Simulation summary

Calculations on Sn5C3Ge2 in Imm2, orthorhombic with DFT-LDA yield a heat of formation of 0.68 eV per atom.
With SevenNet-0 (machine-learned potential), we obtain for La2Co3AuSi4 in P-4m2 a heat of formation of -0.68 eV per atom.
Calculations on Ba2SnTiO6 in P4/mmm with DFT (PBEsol) yield a computed lowest direct bandgap of 2.889 eV.
Calculations on Sn2GeSiO8 in C2/m with WC yield an electron effective mass m* of 0.23 mₑ.
Calculations on La2Ag3Cu3Al4 in Amm2 (-0.8% uniaxial strain along [010]) with DFT (PBE) yield a volume per atom of 18.9 Å3/atom.
Calculations on Hf2ZrCP in R3m, rhombohedral with PET-MAD-S 1.6 (machine-learned potential) yield a single-crystal elastic constant C44 of 70.71 GPa, a ν_VRH of 0.240, a polycrystalline longitudinal elastic wave velocity v_l of 5.062 km s⁻¹, a S-wave velocity of the polycrystalline material of 2.962 km s⁻¹ and an elastic Debye temperature θ_D of 377.9 K.
With vdW-DF, we obtain for IrOS in P3m1, trigonal a heat of formation of -0.45 eV per atom.
Calculations on MgZn3Se4 in Cm, monoclinic with DFT (PBE) yield a mean distance between the selenium site and the 4 closest atoms of 2.515 Å.
With MACE-MPA-0 (machine-learned potential), we obtain for cubic perovskite PbTiO3 (Pm-3m starting model) an elastic Debye temperature θ_D of 476.2 K. Measurements on PbTiO3 (P4mm) find a Debye temperature of 337 K (polycrystal, calorimetric, specific heat).
With r2SCAN meta-GGA, we obtain for Ru3Cu2NiAl6 in Cmmm, orthorhombic a volume per atom of 12.9 Å3/atom.
With HSE06@PBE, we obtain for Cd2SnMgO4 in Pmm2, orthorhombic a computed lowest direct bandgap of 2.486 eV.
With DFT-LDA, we obtain for rhombohedral K2Sn2O3 in R-3m a volume per atom of 19.7 Å3/atom. As measured, it has a volume of 21.28 Å³/atom (diffraction).
With vdW-DF, we obtain for HfSSe in P3m1, trigonal ((0001) plane strained biaxially by +0.5%) a volume per atom of 26.0 Å3/atom.
Calculations on K2NiF4-type Rb2ZnF4 with DFT (PBE) yield an electron effective mass m* of 0.49 mₑ.
Calculations on GaSc3N4 in P-43m, cubic with SevenNet-l3i5 (machine-learned potential) yield a lowest optical phonon frequency at Γ (imaginary shown as negative) of 187.9 cm-1.
Calculations on Sn2SSe in Pmm2 with SevenNet-0 (machine-learned potential) yield a volume per atom of 27.0 Å3/atom.
Calculations on MnCoPd3Fe3 in Pmm2, orthorhombic with DFT (PBE) yield a volume per atom of 13.6 Å3/atom.
With LAK, we obtain for Sc3AlO6 in R-3, rhombohedral (remark: doubtful: it includes the strain energy of another functional's geometry) a heat of formation of -3.68 eV per atom.
With optB88-vdW, we obtain for CdHgBe2Se4 in P3m1, trigonal a harmonic average of the effective mass of holes over crystal directions of 0.246 mₑ.
With r2SCAN meta-GGA, we obtain for Ga3AlPAs3 in Cm, monoclinic ((010) plane strained biaxially by +2.4%) a computed lowest direct bandgap of 1.035 eV.
With GFN1-xTB (tight binding), we obtain for SnGe in P3m1 (-2.4% uniaxial strain along [0001]) a volume per atom of 28.4 Å3/atom.
With DFT (PBEsol), we obtain for CuRh2O4 in Fd-3m, cubic ((001) biaxial strain, ε_∥ = +1%, ε_⊥ = 0) a largest local magnetic moment (spin contribution) of 0.213 μB and a direction-averaged in-plane stress σ_ip (positive for tension) of 3.580 GPa. Measurements on unstrained CuRh2O4 (tetragonally distorted spinel, I41/amd) find an ordered moment of 0.56 μB (powder, for Cu, 4 K, neutron scattering).
With DFT (PBEsol), we obtain for Pb2SnZr3O9 in P-3m1, trigonal (keeping the Pb2SnTi3O9 lattice) a harmonic average of the effective mass of holes over crystal directions of 0.360 mₑ.
With PET-OMat-S (machine-learned potential), we obtain for Ge3Hf3N8 in P-6, hexagonal a lowest optical phonon frequency at Γ (imaginary shown as negative) of -151.3 cm-1.
With DFT (PBEsol), we obtain for monoclinic NaOH in P21/m, monoclinic ((010) plane strained biaxially by +2.25%) (remark: doubtful) a c-axis length of 5.782 Å.
Calculations on MoTa3O8 in Cm (at 6 GPa) with LAK yield a near-Fermi-level density of states (DOS, window half-width ≈ 0.4 eV) of 0.212 states/eV per atom.
Calculations on an ultrathin sheet of SnSe2 with DFT-LDA yield an ionization potential (IP) of 6.10 eV.
Calculations on Ge2HfN4 in Pm, monoclinic with HSE06@PBE yield a computed energy band gap of 2.90 eV.
Calculations on TiSiN2O in Cc, monoclinic (+1% axial strain in the [001] direction) with DFT (PBEsol) yield a volume per atom of 14.2 Å3/atom.
With RPBE, we obtain for CdZnSeTe in P3m1, trigonal (remark: doubtful: the gap is so narrow that the bands may be crossed or inverted) a computed lowest direct bandgap of 0.068 eV.
Calculations on fluorite-type SnO2 in Fm-3m with DFT (PBEsol) yield a heat of formation of -1.56 eV per atom. In the lab, SnO2 (cassiterite, P42/mnm) shows a formation enthalpy of -580.74 kJ/mol (298 K).
Calculations on BaCaRu2O6 in P4/mmm, tetragonal (keeping the BaCaSn2O6 lattice) with DFT-LDA yield a near-Fermi-level density of states (DOS, window half-width ≈ 0.2 eV) of 0.693 states/eV per atom, a spin polarization near the Fermi level of 12.59 % and a largest local magnetic moment (spin contribution) of 1.110 μB.